Calculated properties

Our DFT code (r2SCAN) predicts that MoSe2, doped with 10^19.3 cm⁻³ Nb, grown at 1100 °C with anion share 0.75 has a log10 hole carrier concentration (cm-3) of 18.85 and a supersaturation (μ − μ_sat) of -0.953 eV.
HSE06+D3 gives LuOAt (C2/m) a computed electronic band gap of 3.3 eV.
r2SCAN+rVV10 gives SiSeS (I2₁2₁2₁) a computed electronic band gap of 2.9 eV.
r2SCAN gives L10 PtZn an average volume per atom of 14 Å^3/atom. In experiments on PtZn (P4/mmm), the volume is 14.40 Å³/atom (diffraction).
r2SCAN predicts that KNa2PO4 (I-42m) has a computed electronic band gap of 5.1 eV.
PET-MAD, by classical dynamics predicts that PbPaF₇ (P2₁/m) (element: F, temperature: 800, vacancies: 0) has a log10 D*(F) at 800 K (value or upper limit, perfect crystal, universal-potential MD) of -5.10 cm²/s and a log₁₀ σ_ion of F (value or upper limit, 800 K, perfect crystal, uMLIP-MD) of -0.12 S/cm.
r2SCAN+rVV10 gives wolframite InTaO4 (P2/c) a net magnetization of 0.0 Bohr magnetons per atom.
r2SCAN gives CaPtBe (P63/mmc) an average volume per atom of 19 Å^3/atom.
HSE06+D3 predicts that ZnIn₂TeS₃ (P2/m) has a ΔH_f of -0.7 eV per atom.
r2SCANh gives sulvanite-type Cu3NbTe4 (P-43m) a computed electronic band gap of 1.6 eV.
VASP (mBJ) gives AlGaIn₂Sb₄ (ε = −2%) a radiative coefficient B of 1.04 10⁻¹⁰ cm³/s, a base-10 logarithm of the direct hole Auger coefficient of -29.71 cm⁶/s and a min(ΔE_ΓX, ΔE_ΓL) of -0.0727 eV.
r2SCAN gives UPt₄Au (F4̄3m) a net magnetization of 0.0 Bohr magnetons per atom.
r2SCAN gives TbCo2Ge2 (I4/mmm) an average volume per atom of 16 Å^3/atom. When it is measured, the volume is 16.00 Å³/atom (diffraction).
r2SCAN, averaged at 300 K gives PbAl₂O₄ (Ama2) a mean hole effective mass m_h* of 2.78 m_e.
LDA predicts that YMg₂Si₂ (P4/mmm) has a computed electronic band gap of 0.0 eV.
r2SCAN predicts that NaBaAl₄O₆N (P31c) has an ionisation energy of a hydrogen-like donor of 77.29 meV, an effective donor Bohr radius a_D of 9.5 Å and a total (electronic + ionic) dielectric constant ε_0 for screening of a point charge of 10.3.